Calculated properties

TaSi3Ge4 (space group P-43m)
functional: GFN1-xTB (tight binding)
bulk modulus K: 78 GPa

RhCo (space group P3m1)
functional: PET-OMat-S (machine-learned potential)
remark: not the ground state
bulk modulus K: 205 GPa

Sc2InAl3Cd3O12 (space group Cm)
functional: SevenNet-0 (machine-learned potential)
bulk modulus K: 151 GPa

Sn4SSeTe2 (space group P2/m)
functional: PET-MAD-S 1.6 (machine-learned potential)
bulk modulus K: 44 GPa

ScBiFe2O6 (space group R3)
functional: PET-OMat-S (machine-learned potential)
bulk modulus K: 137 GPa

Rb2CaZnF6 (space group P4/mmm)
functional: PET-MAD-S 1.6+D3(BJ) (machine-learned potential)
bulk modulus K: 65 GPa

GeTiO3 (space group Pm-3m)
functional: DFT-PBEsol
bulk modulus K: 198 GPa

MgZnI4 (space group P2/m)
functional: PBE+D3(BJ)
bulk modulus K: 19 GPa

SrHgPI (space group Pmm2)
functional: MACE-MPA-0 (machine-learned potential)
bulk modulus K: 22 GPa

La3CoAl2O9 (space group P4/mmm)
functional: MACE-MPA-0 (machine-learned potential)
bulk modulus K: 173 GPa

niobium phosphide (space group I4_1md)
functional: SevenNet-l3i5 (machine-learned potential)
bulk modulus K: 193 GPa
observed: bulk modulus 207 GPa (synchrotron XRD in a diamond anvil cell)

TiTa2NbRu4 (space group Cmmm)
functional: PET-OMAD-S (machine-learned potential)
bulk modulus K: 241 GPa